## Si5As3H [P-3m1, no. 164]
DFT (r2SCAN) results
bulk modulus K: 26 GPa

## NdAgS2 [R-3m, no. 166]
r2SCAN+rVV10 results
remark: 4f moments left out
magnetization M: 0.00 μB per atom

## BaCu3O4(131) surface [Cmmm, no. 65]
r2SCAN+U+rVV10 results
E_surf: 1.06 J/m2

## AgMg2GaSe4 [Pmn21, no. 31]
DD-r2SCANH with spin-orbit coupling results
calculated VBM–CBM gap: 3.05 eV

## Li2TlMgSbSe4 [Cm], (20-3) surface
r2SCAN+rVV10 results
E_surf: 0.43 J/m2

## Mo2O4(AsO4)F(001) surface [P-421m, no. 113]
HSE06, as a correction to r2SCAN+rVV10 results
HSE06 ionisation potential (IP): 10.21 eV
EA (HSE06, most stable surface): 6.08 eV

## NaSc2Ti4Nb4N11 [P-3m1]
DFT (r2SCAN) results
V/N: 10.5 Å³/atom

## GeSiSe3 [C2/m, no. 12]
r2SCAN+D4 results
V/N: 25.5 Å³/atom

## β-Si3N4 [P63/m, no. 176]
r2SCAN+rVV10 results
bulk modulus K: 257 GPa
measured: bulk modulus 270 GPa (equation of state)

## HoGa2 [P6/mmm], (10-11) surface
DFT (r2SCAN) results
remark: on (10−11), next to Ho
dissociative adsorption barrier of gas-phase H2 (r2SCAN): 0.17 eV
activation barrier E_a for H2(ads) dissociation calculated with the r2SCAN functional: 0.41 eV
E_TS(H2 dissociation, r²SCAN): 0.17 eV

## Sc5Zr2B13 [Pm, no. 6]
DFT (r2SCAN) results
formation energy per atom: -0.81 eV per atom

## NbFeBeAl [F-43m, no. 216]
DFT (r2SCAN) results
modulus of rigidity (G): 98 GPa
elastic modulus (E): 252 GPa

## Pd2CuAl [Fm-3m], (331) surface
DFT (r2SCAN) results
vacuum work function: 4.58 eV

## U4Hf5P10 [C2/m, no. 12]
DFT (r2SCAN) results
formation energy per atom: -1.33 eV per atom

## HfZr2Ge3Sb2Te [P4/nmm, no. 129]
r2SCAN+rVV10 results
magnetization M: 0.00 μB per atom

## Na2GeO3 [Cmc21, no. 36]
hybrid DFT (HSE06) results
calculated VBM–CBM gap: 4.91 eV

## ScRh3Ge2 [Imma, no. 74]
DFT (r2SCAN) results
formation energy per atom: -0.75 eV per atom

## Ca3N2 [P-3m1, no. 164]
hybrid DFT (HSE06) results
calculated minimum direct band gap: 2.97 eV
measured: Ca3N2 (α, anti-bixbyite, Ia-3): band gap 1.55 eV

## Cu2Cr3IrSe8 [P4332]
DFT (r2SCAN) results
modulus of rigidity (G): 31 GPa
elastic modulus (E): 83 GPa

## Ta2Ir2GaAs [I-42d, no. 122]
hybrid DFT (HSE06) results
calculated minimum direct band gap: 1.43 eV

## Zr2N2Te [P-3m1, no. 164]
DFT (r2SCAN) results
ρ: 6.69 g/cm3
formation energy with respect to competing phases: 5 meV per atom
cohesive energy: 6.29 eV per atom
N(E_F): 0.11 per eV per atom

## Sc2Hf2N3F2 [R-3m]
DFT (r2SCAN) results
bulk modulus K: 91 GPa

## ThTe2 [P-3m1, no. 164]
r2SCAN+U+rVV10 results
modulus of rigidity (G): 12 GPa
elastic modulus (E): 30 GPa

## olivine-type CaYGaO4 [Pnma, no. 62]
hybrid DFT (HSE06) results
formation energy per atom: -2.92 eV per atom

## UN2 [P42/mnm, no. 136]
DFT (r2SCAN) results
V/N: 14.2 Å³/atom
measured: UN2 (Fm-3m): volume 12.40 Å³/atom (diffraction)

## WMnIr6 [P-6m2, no. 187]
DFT (r2SCAN) results
formation energy per atom: -0.31 eV per atom

## KBa3Sr4Ir4Ta4O24 [P-43m]
DFT (r2SCAN) results
V/N: 12.9 Å³/atom

## Cd6SnSe8 [F-43m, no. 216]
r2SCAN+rVV10 results
calculated VBM–CBM gap: 0.41 eV

## LaAl3C3 [P63/mmc]
DFT (r2SCAN) results
formation energy per atom: -0.26 eV per atom

## FeCo2Ni [P4/mmm, no. 123]
DFT (r2SCAN) results
magnetization M: 1.77 μB per atom

## ordered Hg0.2Cd0.8Te [R3m, no. 160], H_i center
r2SCAN+rVV10, against HSE06's band edges results
H⁺ interstitial formation energy at the valence band edge: 0.95 eV

## ordered NiIn0.5Ga0.5(0001) surface [P63/mmc, no. 194], slab: large
learned potential, on a structure that it relaxed and DFT didn't results
ΔE_C* (MLFF energy and relaxation, not DFT-relaxed): 2.41 eV
ML-potential ΔE_ads(CH3) on the ML-relaxed, not DFT-relaxed, structure: 0.52 eV
adsorption energy difference (C minus CH3) from a machine-learning interatomic potential at its own optimized geometry without DFT reoptimization: 1.88 eV